Crystal & Symmetry & System & Theory & Remark & Result & measured \\
\hline
rhombohedral Co$_2$O$_6$SnTi & R3 & - & PBEsol & - & density of states within about 0.4 eV of the Fermi level 0.547 states/eV per atom; spin polarisation near the Fermi level -98.42 %; largest spin moment on one atom 2.512 μB; energy of mixing from CoTiO3 and CoSnO3 in the R-3 structure 29.15 meV/atom & - \\
Ba2RuNbO6 & P4/mmm & - & r2SCAN & - & density of states within about 0.4 eV of the Fermi level 0.210 states/eV per atom; spin polarisation near the Fermi level -58.65 %; largest spin moment on one atom 0.909 μB & - \\
Ti2SiGe & P2/m & neutral Si vacancy, 24-atom cell & PBEsol & - & density of states within about 0.4 eV of the Fermi level 0.749 states/eV per atom & - \\
NbS$_2$Te$_2$W & - & nanosheet & r2SCAN & - & density of states within about 0.4 eV of the Fermi level 0.553 states/eV per atom & - \\
tetragonal Al$_7$Si & P4/mmm & - & PBE & doubtful & density of states within about 0.4 eV of the Fermi level 0.367 states/eV per atom & - \\
hexagonal HfMoN$_2$ & P-6m2 & neutral carbon interstitial (C$_\text{i}$), 36-atom cell & PBE & - & density of states within about 0.4 eV of the Fermi level 0.296 states/eV per atom & - \\
tetragonal Cu$_2$Ni & I4/mmm & - & r2SCAN & doubtful & density of states within about 0.4 eV of the Fermi level 0.673 states/eV per atom & - \\
hexagonal close-packed Ni & - & - & PBEsol & - & density of states within about 0.4 eV of the Fermi level 1.674 states/eV per atom; spin polarisation near the Fermi level -67.98 %; largest spin moment on one atom 0.612 μB & Ni (Fm-3m): ordered moment = 0.6 μB (for Ni, reduced to saturation at 0 K) \\
tetragonal CuS$_4$Ti$_2$ & I4$_1$/amd & iron on the copper site (Fe$_\text{Cu}$), 1 in 4 & LDA & - & density of states within about 0.4 eV of the Fermi level 0.605 states/eV per atom; spin polarisation near the Fermi level -25.24 %; net spin moment of the cell 2.356 μB; largest spin moment on one atom 2.808 μB & - \\
orthorhombic Ni$_2$Pd$_3$PtSi$_3$ & Amm2 & - & r2SCAN & - & density of states within about 0.4 eV of the Fermi level 0.211 states/eV per atom & - \\
orthorhombic NbReS$_8$W$_2$ & Pmm2 & tantalum on the tungsten site (Ta$_\text{W}$) (site 2 of 2), 1 in 4 & vdW-DF-C09 & - & density of states within about 0.4 eV of the Fermi level 0.382 states/eV per atom & - \\
rhombohedral CoNiSi$_4$ & R-3m & germanium on the silicon site (Ge$_\text{Si}$) (10-fold site), 1 in 16 & PBE & - & density of states within about 0.4 eV of the Fermi level 0.217 states/eV per atom & - \\